First-principles data

MACE-MPA-0 (machine-learned potential) run on Li5PCl2 [P2/m, #10], neutral V_Li center (site 3 of 5), 32-atom host supercell, chemical potentials taken from the elemental phases finished: defect formation enthalpy ΔHf = 1.23 eV
PW91 run on LiC [Immm, #71], neutral V_Li center, Li-rich case, periodic cell with 32 atoms finished: defect formation enthalpy ΔHf = 4.23 eV
DFT-PBEsol run on GaAl2P3 [P3m1], (11-20) surface, 7.7 Å film finished: mean nearest-neighbour (NN) spacing = 2.333 Å, slab thickness d between the centres of the outermost atoms = 6.220 Å, smallest interatomic separation = 2.320 Å
DFT-PBEsol run on Mn2CoPd [P4/mmm], (110) surface, 6.2 Å film finished: work function = 4.68 eV
MACE-MPA-0 (machine-learned potential) run on MnBi2Se4 [P-1], Sb substituting for Bi (7-fold site), 1 in 8 (remark: not the ground state) finished: substitution energy = 0.27 eV
MACE-MPA-0 (machine-learned potential) run on TiSiC2 [P3m1, #156], neutral C_Si center, 36-atom host supercell, chemical potentials taken from the elemental phases finished: defect formation enthalpy ΔHf = 4.30 eV
DFT-PBEsol run on MgGaN [P4/nmm], (100) surface, 7.9 Å film finished: surface formation energy = 1.49 J m⁻²
DFT-PBE run on InAl2PAs2 (100) [Imm2, #44], 6.1 Å slab finished: mean nearest-neighbour (NN) spacing = 2.462 Å, slab thickness d between the centres of the outermost atoms = 4.777 Å, smallest interatomic separation = 2.369 Å
DFT-PBE run on HfTi2N3 (110) [I4/mmm, #139], 8.7 Å slab finished: mean nearest-neighbour (NN) spacing = 2.079 Å, slab thickness d between the centres of the outermost atoms = 6.722 Å, smallest interatomic separation = 2.019 Å
PBE+rVV10L run on Zr3Al, (111)-oriented slab, around 8 angstroms thick, outermost aluminum swapped out for cadmium finished: calculated energy band gap = 0.00 eV
SevenNet-0 (machine-learned potential) run on HfZr [P-6m2] finished: E_form = 0.00 eV atom⁻¹
DFT-PBE run on Li3As [Fm-3m, #225], neutral V_As center, supercell of 64 atoms finished: mean outward displacement of first-shell atoms from the defect site = -0.004 Å, maximum host-atom displacement = 0.169 Å
DFT-PBE run on ordered ZnTe0.25Se0.75 [P-43m, #215] finished: atomic volume = 25.0 Å3/atom
B3LYP+D4 run on In6AsP2Sb3 [P31m], (10-10) surface, 20.1 Å film (remark: doubtful: the step to a band edge, which was taken from another method's bands, may not hold here) finished: electron affinity = 4.17 eV
DFT (LDA) run on beta-Si3N4 [P63/m], (0001) surface, 5.8 Å film finished: electron affinity = 4.08 eV [experiment: Si3N4 (amorphous): electron affinity = 2.1 eV]
DFT-PBE run on Ga2NP [P3m1], (11-20) surface, 3.6 Å film finished: ionization energy = 5.43 eV
DFT (LDA) run on Ru2ClBr5 [Amm2] finished: DOS near EF (about ±0.4 eV) = 0.613 states/eV per atom
MS2 run on RuIrGaAl [P4mm, #99] (remark: doubtful: it includes the strain energy of another functional's geometry) finished: E_form = -0.65 eV atom⁻¹
DFT (LDA) run on BiSbTe3 [C2/m, #12], 2D sheet, 2-layer stack finished: electron affinity = 4.68 eV
HSE06@PBE run on Sn2SSe3 [P-1], neutral S-on-Se antisite (site 2 of 3), 24-atom cell finished: calculated largest Eg near the Fermi energy = 1.199 eV, calculated gap between the highest occupied and lowest unoccupied levels = 1.199 eV
PET-OMat-S (machine-learned potential) run on NaLiNb2O6 [R3] finished: atomic volume = 12.6 Å3/atom
HSE06@PBE run on MoSSe [P63mc, #186], 2D sheet, 2-layer stack finished: calculated energy band gap = 1.38 eV [experiment: MoSSe (P3m1): optical gap = 1.78 eV (film, 1 layer, 0 K, photoluminescence of the neutral exciton)]
SevenNet-l3i5 (machine-learned potential) run on YScN2 (110) [P4/mmm, #123], 11.8 Å slab finished: surface formation energy = 0.85 J m⁻²
PBE0@PBE run on Mo3S4Se2, 2D sheet (remark: doubtful) finished: ionization energy = 5.95 eV
PET-OMAD-S+D3(BJ) (machine-learned potential) run on Cs4Pb4BrCl11 [Pm, #6] finished: speed of sound (shear waves, polycrystal) = 1.377 km s⁻¹, θD from the mean sound velocity = 146.0 K
DFT (LDA) run on ordered Hf0.5Zr0.5O2 (010) [Pmmn, #59], 7.2 Å slab finished: electron affinity = 2.84 eV
DFT-PBEsol run on Al7GaP4As4 [Pmm2, #25], neutral V_P center (next to 3 Al and 1 Ga), 32-atom host supercell, chemical potentials taken from the elemental phases (remark: doubtful: it includes the strain energy of another functional's geometry) finished: defect formation enthalpy ΔHf = 4.09 eV
DFT-PBE run on GeSi2O6 [C2, #5], N_O center (site 3 of 3), 16.7% N-doped finished: total magnetization of the cell = 1 μ_B, largest local magnetic moment (spin contribution) = 0.546 μ_B
HSE06@PBE run on Sb2SSeTe [R3m, #160] finished: calculated energy band gap = 0.66 eV
PBE+D3(BJ) run on HfZrTaSe6 [P312, #149], 2D sheet, 1L finished: DOS near EF (about ±0.2 eV) = 0.401 states/eV per atom
DFT-r2SCAN run on D023 HfAl3, Nb_Hf center, 12.5% Nb-doped finished: unit cell dimension a = 3.960 Å, c-axis length = 17.02 Å, average distance from the dopant site to its 12 nearest neighbors = 2.854 Å, volumetric strain based on volume per atom = -0.898 %
DFT-PBE run on ReWS2Se2 [P-6m2, #187] (remark: doubtful: it includes the strain energy of another functional's geometry) finished: ΔH_mix relative to WSSe (P-6m2) and ReSSe (P-6m2) = -26.97 meV atom⁻¹